DFT results

r2SCAN+rVV10 on rescaled rev-vdW-DF2 geometries gives a single phosphorus atom substituted into the rhodium lattice 1.2 Å beneath the (110) face (P shifts off the site during geometry optimization) (remark: the same calculation in rev-vdW-DF2 missed its lab check on pure metals) a ΔE for host + PH3(g) → host with P in place of one Rh + 3/2 H2(g) + Rh(s) of -1.97 eV and a segregation energy ΔE_seg referenced to a like site 5.2 Å beneath the surface (negative values favour this site) of -1.49 eV.
RPBE gives interfacial Ti at coincident Ru(0001)/low-quartz SiO2(0001) (O-terminated) (one impurity atom per 0.82 nm², near-coincidence match of 13:4 surface cells, in-plane rotation 13.9°, misfit accommodated by straining SiO2 -0.9% and -0.9%) (remark: not checked against measurements; an idealized interface, with no sites tried inside the SiO2; a lower, rearranged form isn't counted) an E_seg,min (from a bulk Ru substitutional site, negative if bound) of -2.14 eV.
DFT-LDA predicts that a parallel bilayer of HfSe2 sliding from AbC AbC to AbC BcA stacking (sites labeled bottom to top, uppercase for anions and lowercase for cations) (remark: not checked against measurements) has an a (constrained to the monolayer lattice constant aML) of 3.674 Å.
scalar-relativistic MP2 gives an isolated neutral Ag–Cd atom pair (most stable electronic state found, E = 0 for the dissociated atoms) (remark: not checked against measurements; less sure, as one determinant describes the pair poorly) a pair potential V(r) at r = 1.3 Å of 73.14 eV.
r2SCAN meta-GGA gives Al3Sc (L12, Cu3Au structure type), Σ5 (310)[001] symmetric tilt GB, Cu on Sc site (Γ = 1/1.06 atoms/nm²) (remark: not checked against measurements; the solute relaxes over 1 Å off that site) a min E_seg vs. substitutional solute in bulk Al3Sc (E_seg < 0: segregation favored) of -1.01 eV.
rev-vdW-DF2 gives the surface reaction SiN(CH3)2* → N(CH3)2* + Si* on the Si-terminated NiSi2(111) surface (remark: this method missed its lab check) an Ea from the adsorbed reactant of 0.62 eV.
r2SCAN meta-GGA predicts that InGaZnO4 (R3m) with Si on 25% of the Zn sites (3.1×10²¹ cm⁻³) (crystal with Ga and Zn in separate layers, periodic array of neutral dopants, at the undoped r2SCAN lattice, no spin-orbit coupling) (remark: not checked against measurements) has a theoretical EC − EV of the undoped host of 1.748 eV.
transition-state theory on rev-vdW-DF2//r2SCAN+rVV10 predicts that Si2Cl6 adsorbed on a full inhibitor layer of (dimethylamino)trimethylsilane (bound by SiMe3(NMe2) + H* → SiC3H9* + C2H7N; 2.8 per nm²), less one molecule per cell, on amorphous SiO2 film surface with an areal OH density of 4.1/nm² (1.45 nm² surface unit cell, gas-phase pressure of 10 Pa) (remark: not checked against measurements; one patch of a glass that a learned potential made; the slab has a lower form; with estimated vibrations) has a log10 θeq of the intact molecule at 400 °C, neglecting reactions of -10.1.
ωB97M-V//ωB97X-D3(BJ) gives gaseous MoCl4(NH2) (name: amidotetrachloromolybdenum) a Mo 4d AO contribution to the ionized MO (vertical ionization) of 62 %, a Cl 3p AO contribution to the ionized MO (vertical ionization) of 32 % and an RMS radius of the vertically ionized orbital of 1.7 Å.
B2GP-PLYP-D3(BJ)//ωB97X-D3(BJ) gives the Ru⁻ + CO channel in DEA to Ru(CO) in the gas phase (remark: not checked against measurements; an atom's spin-orbit lowering may be too small) a thermodynamic energy threshold E_thr at 0 K of 1.31 eV.
r2SCAN+rVV10 predicts that one Ar atom in Al2SiO5 (amorphous) (energetically preferred site in one glass model, centered 2.91 Å from the nearest atom of the unperturbed network, closest approach Ar–O at 3.00 Å, guest at rest) (remark: a learned potential made the glass; bonds of the glass change) has a q_Bader(Ar) of -0.01 e, a maximum atomic displacement of the glass of 0.46 Å and a host strain energy of 0.04 eV.
transition-state theory on HSE06-D3(BJ)//r2SCAN+rVV10 predicts that the reaction C5HF6O2* + H* → Hhfac at a full inhibitor layer of hexafluoroacetylacetone (enol) (bound by Hhfac + NH2* → C5HO2F6* + NH3; 1.7 per nm²) on a-Si3N4 slab terminated by NH2 (4.3 nm⁻²) and NH (4.3 nm⁻²) (A = 1.16 nm² per cell) (remark: r2SCAN+rVV10 missed its lab check on layers' densities and losses; its edge-sharing tetrahedra may be unusually reactive; one patch of a glass that a learned potential made; the slab has a lower form) has a log10 of the net turnover frequency in s⁻¹ at 150 °C, neglecting competing reactions of -32.1, a log10 of the net turnover frequency in s⁻¹ at 250 °C, neglecting competing reactions of -23.4, a log10 of the net turnover frequency in s⁻¹ at 350 °C, neglecting competing reactions of -17.5 and a log10 of the net turnover frequency in s⁻¹ at 450 °C, neglecting competing reactions of -13.3.
optB88-vdW//rev-vdW-DF2 predicts that the reaction N2H4* → 2 NH2* on Mo(110) precovered with 1.7 (CH3)3CN per nm² (1.75 nm² cell) (remark: the same calculation in rev-vdW-DF2 missed its lab check on clean surfaces' barriers) has an Ea from the adsorbed reactant of 0.19 eV and a reverse barrier referenced to the products adsorbed separately of 3.00 eV.
scalar-relativistic ωB97M-V gives an isolated neutral Y–Sb atom pair (most stable electronic state found, E = 0 for the dissociated atoms) (remark: not checked against measurements) a pair potential V(r) at r = 1.3 Å of 77.03 eV, a pair potential V(r) at r = 1.4 Å of 52.89 eV, a pair potential V(r) at r = 1.5 Å of 36.21 eV, a pair potential V(r) at r = 1.6 Å of 24.47 eV, a pair potential V(r) at r = 1.8 Å of 10.81 eV and a pair potential V(r) at r = 2 Å of 3.660 eV.
r2SCAN on r2SCAN+rVV10 geometries gives the reaction Hf-N + HF → Hf-F + H-N of one molecule with one Hf-N bond in Hf2Si2O5N2 (amorphous) (at one 2.33 Å bond picked for a low transition state, with the attacked Hf bonded to 3 N and 2 O, and the leaving N to 2 Si and 2 Hf at angles of 85°, 87° and 141° to the bond) (remark: the same calculation in r2SCAN+rVV10 missed its lab check on reaction energies; a learned potential made the glass; other bonds change too; the search is unsure in glasses with a metal; the molecule falls apart with no barrier; the attacked bond doesn't fully break) a ΔEr with respect to the isolated gas molecule and the empty glass host (exothermic if < 0) of -1.40 eV.
Experiment gives NiSb2 (Pnnm) a = 5.184, b = 6.318, c = 3.481 Å (diffraction, on the paper's own axes). r2SCAN meta-GGA predicts that orthorhombic NiSb2 [Pnnm, orthorhombic] (axis convention c < a < b) has a unit-cell edge length a of 5.186 Å, a b lattice parameter of 6.311 Å and a c lattice constant of 3.875 Å.
harmonic transition-state theory on rev-vdW-DF2 gives the decomposition of adsorbed Al(CH3CH(CH2)CH3)I2 to adsorbed AlI2 and CH3CH(CH2)CH3 on aluminum-terminated Al3Ti(110) (remark: this method missed its lab check on barriers) a base-10 logarithm of the per-site reverse rate constant in s⁻¹ at 300 °C and unit coverages of 10.5 and a log₁₀ of the surface reaction probability per collision from the gas phase at 300 °C of 0.0.
ωB97M-V/C-PCM//B3LYP-D4 predicts that the aqueous cleavage of the Si-Si bond of SiH3-SiH3 (a cluster model of silicon) by water (helped by NH3) (3 extra explicit H2O, [etchant] = 1 M, associative pathway) (remark: this method missed its lab check) has a ΔG(separated reactants → reactant complex) at 25 °C of 35.6 kJ/mol, a G(TS1) − G(separated reactants) for Si–O bond formation with H transfer at 25 °C of 77.2 kJ/mol, a free energy of intermediate 1 (adduct) at 25 °C with respect to the separated reactants of 72.8 kJ/mol, a ΔG‡ of TS2 (Si–Si scission, 25 °C) measured from the separated reactants of 83.6 kJ/mol, a ΔG(separated reactants → Int2) at 25 °C, with the bond cleaved and a new substituent on the central atom of 66.8 kJ/mol and a Gibbs energy ΔG of transition state 3 (hydrogen transfer step) with respect to infinitely separated reactants at 25 °C of 66.1 kJ/mol.
PBE0-D3(BJ) on r2SCAN+rVV10 geometries predicts that the reaction Ti-O + H2O → Ti-OH + H-O of one molecule with one Ti-O bond in TiSi2O6 (amorphous) (scission of one typical 1.81 Å bond, first shell of attacked Ti: 4 O, of departing O: 1 Si + 1 Ti, O-centered angle involving this bond 155°) (remark: not checked against measurements; a learned potential made the glass; other bonds change too; the search is unsure in glasses with a metal) has an E(pre-reaction complex) − E(empty glass) − E(free molecule) of -0.35 eV.
DFT-LDA predicts that polar orthorhombic (Pca21) Hf0.5Zr0.5O2 with Ge on 6.25% of the cation sites ((001) film, 0% biaxial strain, Hf15Zr15Ge2O64 SQS cell, homogeneous polarization switching with polar and spacer layers interchanged) (remark: the same calculation in r2SCAN+rVV10 missed its lab check; real films switch at far lower fields) has an ideal coercive field from the steepest point of the switching energy profile, forward of 9.5 MV/cm and an intrinsic coercive field for backward switching, from the steepest slope of the energy path of 8.8 MV/cm.
optB88-vdW//rev-vdW-DF2 gives MoBr on Si-terminated tetragonal MoSi2(112) with 12.1 preadsorbed O atoms per nm² (in-plane cell area 1.24 nm²) (remark: the same calculation in rev-vdW-DF2 missed its lab check on clean surfaces; the surface itself rearranges; the layer rearranges into a higher form than its reference, and a lower one may exist; the layer has a lower arrangement that the search missed; may include a further rebuilding of the surface) a ΔEf (vs. Mo(s), HBr(g), H2(g)) of 0.18 eV and a ΔE_ads relative to the clean surface (positive = weaker adsorption) of 1.79 eV.
r2SCAN+rVV10 gives a free-standing (101) film of 6 cation layers cut from rutile (P42/mnm) SnO2 (with 1 NH3 taken up on each face per 27 Å² cell) (remark: the same calculation in HSE06 missed its lab check; sensitive to the arrangement of H; the k-mesh can miss a band edge) an ionization energy from the bulk VBM averaged over both surfaces of 5.32 eV.
HSE06 hybrid DFT gives wurtzite AlN with Sc on 25% of the cation sites, with the dopants filling adjacent basal planes in turn (stress-free, Al36Sc12N48 cell) a cell parameter a of 3.196 Å and a c-axis lattice constant of 5.118 Å.
optB88-vdW//PBE0-D3(BJ) predicts that the gas-phase reaction Si(CH3)3(OC(CH3)(CHC(CH3)(O))) → Hacac + Si(CH2)(CH3)2 (Hacac: acetylacetone (enol)) (remark: not checked against measurements) has a reaction enthalpy at 298 K of 251.9 kJ/mol.
HSE06 hybrid DFT gives an N dangling bond (backed by two Al and one Ga) near the interface of Si3N4 on the polar faces of Al0.25Ga0.75N (0.8 Å into the Al0.25Ga0.75N from interface 2, the N face, (000-1), of Al0.25Ga0.75N against Si3N4, total charge 0, reaction: N-H + H′2 → N-H′ + HH′) (remark: one path at one site in one model; an end point may not be fully relaxed; more than one step, with one saddle converged; not checked against measurements) a ΔETS relative to a lone neutral passivated DB and H2 gas of 1.34 eV.
a collision-limit estimate on PBE0-D3(BJ) predicts that the gas-phase reaction SnH2(thf) → SnH2 + THF (thf: tetrahydrofuran) (remark: not checked against measurements) has a maximum possible log10 k∞ at 200 °C, k∞ in s⁻¹ of 9.2, a maximum possible log10 k∞ at 300 °C, k∞ in s⁻¹ of 10.5 and a maximum possible log10 k∞ at 400 °C, k∞ in s⁻¹ of 11.4.
DFT (PBEsol) gives hexagonal La7Rh3 [P63mc, hexagonal] (relaxed using the r2SCAN functional) a product of bulk resistivity and electron mean free path for current along a, with constant mean free path of 34.6 ×10⁻¹⁶ Ω m², a c-axis ρ₀λ figure of merit in the constant-mean-free-path approximation of 21.5 ×10⁻¹⁶ Ω m² and a resistivity-mean free path product ρλ in the constant-λ approximation (from the orientationally averaged conductivity) of 28.8 ×10⁻¹⁶ Ω m².
r2SCAN+rVV10 predicts that V adatom on free-standing graphene with a hexavacancy (one six-membered ring missing) whose 6 rim atoms are replaced by N (remark: not checked against measurements; the atom falls into the opening, which then holds it; leaving the opening costs more) has a through-sheet diffusion barrier from where the atom lands of 0.00 eV.
transition-state theory on HSE06-D3(BJ)//r2SCAN+rVV10 with a CCSD(T) cluster correction gives the etch step (*C)3Si(OH) + HF(g) → (*C)3SiF + H2O(g) (HF replacing OH) on (0001) face of 4H-SiC with every outermost silicon atom terminated by a single OH (simulation cell of 0.98 nm²) (remark: r2SCAN+rVV10 missed its lab check on barriers; on the hexagonally stacked one of this polytype's two terraces) a log₁₀[r(1 Torr, 25 °C)/s⁻¹] for reaction from the gas phase (r per free site) of -20.5, a log₁₀[r(1 Torr, 250 °C)/s⁻¹] for reaction from the gas phase (r per free site) of -10.9, a log₁₀[r(1 Torr, 600 °C)/s⁻¹] for reaction from the gas phase (r per free site) of -5.8, a log10 of the elementary-step rate constant in s⁻¹ from the adsorbed state at T = 25 °C of -16.4, a log10 of the elementary-step rate constant in s⁻¹ from the adsorbed state at T = 250 °C of -4.2 and a log10 of the elementary-step rate constant in s⁻¹ from the adsorbed state at T = 600 °C of 2.3.
r2SCAN meta-GGA gives a Ga atom (bonded to 4 O; 3.09 Å from the defect) at an O vacancy (charge +2; the missing O was bonded to 1 Ga and 2 Zn; nearest metals Zn at 2.3 Å, Zn at 2.6 Å, Zn at 2.7 Å, Zn at 2.7 Å and Ga at 3.1 Å) in Ga-Zn-O in the amorphous phase (Ga:Zn at. ratio 1:5) (remark: such values missed their lab check; a learned potential made the glass; includes a lasting rearrangement of the glass) a ⁷¹Ga quadrupolar coupling constant C_Q of 25.8 MHz and an EFG asymmetry parameter η of 0.72.
r2SCAN meta-GGA predicts that an In atom (bonded to 5 O; 3.83 Å from the defect) at an O vacancy holding two H (charge +2; as one H on metal and a hydroxyl; the missing O was bonded to 3 In and 1 Zn; nearest metals Zn at 1.9 Å, In at 2.0 Å, In at 2.3 Å, In at 2.9 Å and Zn at 3.7 Å) in amorphous In-Ga-Zn oxide (In:Ga:Zn = 1:1:2) (remark: such values missed their lab check, which had only other elements; a learned potential made the glass) has a QCC C_Q for In-115 of 179 MHz and an EFG asymmetry parameter η of 0.62.
r2SCAN+rVV10 predicts that amorphous Al2O3 with 9.9 oxygen atoms per nm² of its clean surface exchanged for fluorine at 2 F per O (surface area of 1.11 nm² per cell) (remark: a rebuilt layer, which a real surface needn't reach; from a provisional projection; one patch of a glass that a learned potential made; the slab may be too thin) has a pre-modification mean ICOHP of the back bonds to O that survive, at surface Al that becomes bonded to 2 added F of -5.63 eV and a mean ICOHP of the intact Al–O back bonds after modification, for surface Al bonded to 2 added F of -5.61 eV.